{"compound": "Ni₂CuSn", "space_group": "P6₃/mmc, No. 194", "experimental value": "Ni2CuSn (Fm-3m): volume = 13.05 Å³/atom (diffraction)", "method": "HSEsol", "volume [Å³ per atom]": 13}
{"compound": "InSnSb", "space_group": "P6₃mc, No. 186", "system": "+2.4% uniaxial strain along [0001]", "method": "HSE06", "volume [Å³ per atom]": 30}